Simulation summary

Task: estimate the DFT-PBE result for cubic lead hafnate (started as Pmmm).
Answer: calculated band gap 2.37 eV
When PbHfO3 (perovskite, Pbam) is measured, the band gap is 3.4 eV (optical measurement).

Task: estimate the DFT-PBE result for tetragonal hafnium oxide (+3% shear strain between [001] and [100]).
Answer: calculated band gap 4.71 eV
In the lab, unstrained HfO2 (amorphous) shows a band gap of 5.7 eV (electron energy loss spectroscopy).